Calculated properties

With rev-vdW-DF2, we obtain for C4H2S4 (P1) a formation energy from the elements of 0.21 eV per atom.

Calculations on Li2SiO3 (C2/c, monoclinic) with r2SCAN meta-GGA yield a formation energy from the elements of -2.57 eV per atom. Experimentally, Li2SiO3 (orthorhombic, Cmc21) has a formation enthalpy of -1649.5 kJ/mol (298.15 K).

With r2SCAN meta-GGA, we obtain for NbTcS2Br2 (Imm2) a formation energy from the elements of -1.00 eV per atom.

With r2SCAN meta-GGA, we obtain for Hf8Pt3B6 (hafnium platinum boride) (Cmmm, orthorhombic) a formation energy from the elements of -0.92 eV per atom.

Calculations on Dy2Al3Si2 (C2/m) with r2SCAN meta-GGA yield a formation energy from the elements of -0.58 eV per atom.

Calculations on orthorhombic perovskite LaMnO3 with PBE+U yield a formation energy from the elements of -2.90 eV per atom. Experiment gives it a formation enthalpy of -1425 kJ/mol (298.15 K, experimental standard enthalpy).

With optB86b-vdW, we obtain for AcCl2F (P63/mmc) a formation energy from the elements of -3.26 eV per atom.

With DFT (PBEsol), we obtain for CsPbPS4 (Pnma, orthorhombic) a formation energy from the elements of -0.73 eV per atom.

With BEEF-vdW, we obtain for Heusler ScNi2Sn a formation energy from the elements of -0.55 eV per atom.

Calculations on Gd2O2Te (I4/mmm, tetragonal) with r2SCAN meta-GGA yield a formation energy from the elements of -3.19 eV per atom.

Calculations on NaSrBi intermetallic (P-62m, hexagonal) with DFT (PBE) yield a formation energy from the elements of -0.75 eV per atom.

Calculations on CsTlCl3 (cesium thallium chloride) (Fm-3m, cubic) with HSEsol yield a formation energy from the elements of -1.43 eV per atom.

Calculations on Zr5Tl3 intermetallic (I4/mcm, tetragonal) (spin polarisation off) with r2SCAN meta-GGA yield a formation energy from the elements of -0.17 eV per atom.

With r2SCAN meta-GGA, we obtain for Gd3In intermetallic (Pm-3m, cubic) a formation energy from the elements of -0.38 eV per atom.

Calculations on CaYON (P21/c, monoclinic) with DFT (PBE) yield a formation energy from the elements of -2.25 eV per atom.

With r²SCAN+U, we obtain for VB3O6 (P-1, triclinic) a formation energy from the elements of -2.58 eV per atom.

Calculations on LaIr3Ga2 intermetallic (P6/mmm, hexagonal) with r2SCAN meta-GGA yield a formation energy from the elements of -0.75 eV per atom.

With r2SCAN meta-GGA, we obtain for Ti3Re3Si2B (P-62m, hexagonal) (spin polarisation off) a formation energy from the elements of -0.78 eV per atom.

Calculations on Ba2NiCoO6 (P-3m1) with r2SCAN meta-GGA yield a formation energy from the elements of -2.00 eV per atom.

With r²SCAN+rVV10, we obtain for RbCoGe2O6 (P-31m, trigonal) a formation energy from the elements of -1.66 eV per atom.

Calculations on KNiRuF6 (potassium nickel ruthenium fluoride) (P1, triclinic) with r2SCAN meta-GGA yield a formation energy from the elements of -2.27 eV per atom.

Calculations on EuGaF5 (europium gallium fluoride) (P21, monoclinic) with r²SCAN+rVV10 yield a formation energy from the elements of -3.46 eV per atom.

Calculations on Cu2S (copper sulfide) (R-3m, rhombohedral) with r²SCAN+rVV10 yield a formation energy from the elements of -0.12 eV per atom. In the lab, Cu2S (chalcocite, P21/c) shows a formation enthalpy of -79.5 kJ/mol (298.15 K).

With r2SCAN meta-GGA, we obtain for NaCo3CrS5 (Cm) a formation energy from the elements of -0.79 eV per atom.